DFT results

* orthorhombic FeKO2 (space group P2_12_12_1, #19): r2SCAN+U largest atomic magnetic moment 3.67 μB, saturation magnetisation μ_0M_s 0.00 T, lowest energy among non-FM spin configurations, referenced to FM -329 meV per magnetic atom; vs expt.: FeKO2 (Pbca): ordered moment 3.91 μB (for Fe)
* monoclinic Y3LaS6 (space group P2_1/m, #11): DFT (r2SCAN) ΔEf -2.5 eV/atom
* rhombohedral BePtC2N2 (space group R3m, #160), compare: mixture: PBEsol against the same mixture PBEsol energy relative to the mixture of competing phases 391 meV atom⁻¹
* MoZn3 (space group Pm-3m): DFT (r2SCAN) theoretical band gap Eg 0.0 eV
* RbTlSe2 (space group I-4m2): HSEsol atomic volume 31 A^3/atom
* tetragonal Co2YSi2 (space group I4/mmm, #139): DFT (r2SCAN) crystallographic density Dx 6.05 g cm⁻³, formation energy ΔEcp relative to the most competing phases -96 meV atom⁻¹, cohesive energy per atom 5.34 eV/atom, N(EF) 0.42 per eV per atom
* monoclinic KH3PO4Cl (space group P2_1, #4): r2SCAN+rVV10 ΔEf -1.8 eV/atom
* trigonal CrNaKO4 (space group P3m1, #156): DFT (r2SCAN) (remark: the crystal is unstable) O2 release energy 3.19 eV per molecule
* NbI3 (space group Pmmn): r2SCAN+rVV10 largest atomic magnetic moment 0.58 μB, saturation magnetisation μ_0M_s 0.00 T, lowest energy among non-FM spin configurations, referenced to FM -12 meV per magnetic atom
* tetragonal NiAgCs2F6 (space group P4/mmm, #123): hybrid DFT (HSE06) theoretical Eg^dir 1.11 eV, crystallographic density Dx 5.46 g cm⁻³
* monoclinic Be2Co2Zr (space group C2/m, #12): DFT (r2SCAN) ΔEf -0.2 eV/atom
* α-Cu2As2O7: DFT (r2SCAN) net spin moment 0.0 μ_B/atom